Bi$_2$As$_2$Se$_3$Te$_3$ (space group Cm) by PBE+D3(BJ) → V/N 27 A^3/atom
NbScO$_4$ (space group Pmn2$_1$) by PET-OMAD-S+D3(BJ) (machine-learned potential) → V/N 11 A^3/atom
Li2Zn2AsP (space group P-4m2) by r2SCAN → V/N 16 A^3/atom
Al$_3$GaIn$_2$Sb$_6$ (space group C2) by PBE → V/N 32 A^3/atom
ZnNi2O4 (space group Fd-3m) by PBE → V/N 10 A^3/atom
sphalerite-type CdTe by PBEsol → V/N 34 A^3/atom; vs experimental value: volume = 34.01 Å³/atom (diffraction)
Al$_2$AsP (space group P2$_1$/m) by LDA → V/N 22 A^3/atom
rock-salt ScC (space group Fm-3m) by MACE-MPA-0 (machine-learned potential) → V/N 13 A^3/atom
PdCo$_2$Mn (space group P4mm) by MACE-MPA-0 (machine-learned potential) → V/N 13 A^3/atom
In2GeSiO7 (space group Cm) by MACE-MPA-0 (machine-learned potential) → V/N 13 A^3/atom
SnPbSe$_2$ (space group P4/mmm) by PET-OMat-S (machine-learned potential) → V/N 29 A^3/atom
FeNi (space group P$\bar{6}$m2) by PBE → V/N 11 A^3/atom; vs experimental value: FeNi (P4/mmm): volume = 11.49 Å³/atom (diffraction)
Hg3Cd2SeTe4 (space group Cm) by Stillinger-Weber (force field) → V/N 33 A^3/atom
TaNO (space group C2/m) by PBE → V/N 14 A^3/atom; vs experimental value: volume = 13.51 Å³/atom (diffraction)
W (space group Im$\bar{3}$m) by SevenNet-l3i5 (machine-learned potential) → V/N 16 A^3/atom; vs experimental value: volume = 15.85 Å³/atom (diffraction)
Al2CTe (space group R3m) by PBEsol → V/N 19 A^3/atom
ZrHfO$_4$ (space group P2$_1$/m) by PBE → V/N 11 A^3/atom
AlIn$_4$P$_4$As (space group Cm) by PET-OMat-S+D3(BJ) (machine-learned potential) → V/N 25 A^3/atom
Cd2H3F (space group Pn-3m) by PET-MAD-S 1.6 (machine-learned potential) → V/N 12 A^3/atom
NbVO$_5$ (space group P2/m) by PBE → V/N 16 A^3/atom
TiSiO$_4$ (space group Cmmm) by MACE-MPA-0+D3(BJ) (machine-learned potential) → V/N 9 A^3/atom
luzonite-type Ga$_3$InN$_4$ by r2SCAN → V/N 12 A^3/atom
Co$_5$Fe (space group P2/m) by PET-OMat-S (machine-learned potential) → V/N 11 A^3/atom
RbSbO$_3$ (space group Pm$\bar{3}$m) by BLYP → V/N 15 A^3/atom